crystal  space group  system  method  remark  result  observed
Pt₂Pd₂Ni₅(100) surface  C2/m  t_film = 5.2 Å  DFT-PBEsol  -  density of states within about 0.2 eV of the Fermi energy 1.668 states/eV per atom; spin polarisation in the vicinity of the Fermi level -51.84 %; highest spin moment of any atom 0.837 Bohr magnetons  -
KCuFCl₂(100) surface  I4/mcm  t_film = 13.9 Å  DFT (LDA)  -  work function φ 6.8 eV  -
SrTl₂O₂  R3̄m  nanosheet, layer count 3  r²SCAN+D3(BJ)  -  computed bandgap energy 2.2 eV  -
HfZrMoSi₂  Cmmm  -  DFT-PBEsol  -  average volume per atom 17 Å3/atom  -
LuVO₄  C2/c  Ir substituting for vanadium (Ir_V), on 1 of 4 sublattice sites  OFR2  doubtful  computed maximum gap around the Fermi energy 0.519 eV  undoped LuVO4 (I41/amd): band gap = 3.87 eV (luminescence excitation spectra)
RuBC  Amm2  -  vdW-DF3-opt1  -  density of states within about 0.4 eV of the Fermi energy 0.614 states/eV per atom  -
TiAl₃  I4/mmm  In substituting for Al (In_Al) (site 3 of 5), 4.17% In doping  DFT-HSE06  -  density of states within about 0.4 eV of the Fermi energy 0.292 states/eV per atom  -
RbKNaSb  F-43m  (110) surface, 11.5 Å film  DFT-HSE06  -  ionization energy 2.8 eV  -
LaPSe(110) surface  Pnma  t_film = 10.3 Å  DFT-PBEsol  -  computed bandgap energy 0.4 eV  -
AgSbSe(010) surface  Pnma  t_film = 4.3 Å  DFT-HSE06  -  computed minimum vertical band gap 0.808 eV  -
InGaAl₃Sb₅  P1  Tl substituting for Al (Tl_Al) (site 3 of 3), on 1 of 9 sublattice sites  DFT-HSE06  -  computed maximum gap around the Fermi energy 1.062 eV; computed electronic gap between occupied and empty levels 1.062 eV  -
Ru₇IrSi₈  Fmmm  neutral Ru vacancy (V_Ru) (site 2 of 3), 32-atom simulation cell, with respect to the elemental phases  optB88-vdW  doubtful: it includes the strain energy of another functional's geometry  formation energy 1.0 eV  -
CaCu4Si3  P4/mmm  neutral Si vacancy (5-fold site), 32-atom cell, from the pure elements  r²SCAN+D3(BJ)  -  formation energy 2.1 eV  -
RbLiCd₃O₄  Cm  neutral Li antisite on the Cd site (Li_Cd) (site 3 of 3), 27-atom simulation cell, with respect to the elemental phases  r²SCAN+rVV10  -  formation energy 0.3 eV  -
Ca₂Ti₂SnO₈(110) surface  C2/m  t_film = 5.3 Å  DFT-PBEsol  -  ionization energy 7.0 eV  -
AgCu4Bi  F-43m  Pt substituting for Ag, 1 in 4  HSE03  doubtful  density of states within about 0.4 eV of the Fermi energy 0.227 states/eV per atom  -